Simulation summary

Within PET-OMat-S (machine-learned potential), Ga3Al3N4As2 in P3m1 (remark: without LO-TO splitting) is found to have a highest-frequency Γ mode without LO–TO splitting of 688 cm^-1.
Within r2SCAN, Pd2PtAl in P4/mmm (remark: without LO-TO splitting) is found to have a highest-frequency Γ mode without LO–TO splitting of 337 cm^-1.
Within HSE06, Pb2ZrTiO6 in Cm (-4.5% biaxial strain in the (010) plane) (remark: without LO-TO splitting) is found to have a highest-frequency Γ mode without LO–TO splitting of 841 cm^-1.
Within PET-OMAD-S+D3(BJ) (machine-learned potential), rhombohedral Pb₃Cd₂S₂Te₃ in #160 (remark: without LO-TO splitting) is found to have a highest-frequency Γ mode without LO–TO splitting of 271 cm^-1.
rhombohedral Al₂In₃N₃As₂ in #160 was studied in r2SCAN (remark: without LO-TO splitting), where its highest-frequency Γ mode without LO–TO splitting equals 662 cm^-1.
Within HSE06, monoclinic ordered Cd₀.₆Zn₀.₄S₀.₂Te₀.₈ in #8 ((010) plane strained biaxially by -3.6%, remaining dimensions unchanged) (remark: without LO-TO splitting) is found to have a highest-frequency Γ mode without LO–TO splitting of 313 cm^-1.
BaTiO3 in Amm2 (+1.5% shear strain between [010] and [001]) was studied in PBEsol (remark: without LO-TO splitting), where its highest-frequency Γ mode without LO–TO splitting equals 521 cm^-1. Measurements on unstrained BaTiO3 (Amm2) find a highest zone-centre phonon of 532 cm⁻¹ (Raman scattering).
Within MACE-MPA-0 (machine-learned potential), CoTe in P63/mmc (on the lattice of CrTe) (remark: without LO-TO splitting) is found to have a highest-frequency Γ mode without LO–TO splitting of 89 cm^-1.
Within LDA, monoclinic Cd₂Ca₃Sb₄ in #12 (remark: without LO-TO splitting) is found to have a highest-frequency Γ mode without LO–TO splitting of 199 cm^-1.
Nb3Au2 in I4/mmm was studied in PET-OMat-S (machine-learned potential) (remark: without LO-TO splitting), where its highest-frequency Γ mode without LO–TO splitting equals 232 cm^-1.
Within HSE06, rhombohedral MoLi₂NaF₆ in #148 (uniaxial strain ∥ [0001]: -1.5%) (remark: without LO-TO splitting) is found to have a highest-frequency Γ mode without LO–TO splitting of 536 cm^-1.
Within LDA, beta′-Cu₄Ti (remark: without LO-TO splitting) is found to have a highest-frequency Γ mode without LO–TO splitting of 291 cm^-1.
Within PBEsol, rhombohedral ZnBe₃S₃Te in #160 (remark: without LO-TO splitting) is found to have a highest-frequency Γ mode without LO–TO splitting of 606 cm^-1.
monoclinic Cu₂ThSr₂S₅ in #12 was studied in HSE06 (remark: without LO-TO splitting), where its highest-frequency Γ mode without LO–TO splitting equals 332 cm^-1.
Within PBEsol, GeSiO4 in Cmmm (remark: without LO-TO splitting) is found to have a highest-frequency Γ mode without LO–TO splitting of 872 cm^-1.
Within PBEsol, cubic In₂AuPd in #225 (remark: without LO-TO splitting) is found to have a highest-frequency Γ mode without LO–TO splitting of 129 cm^-1.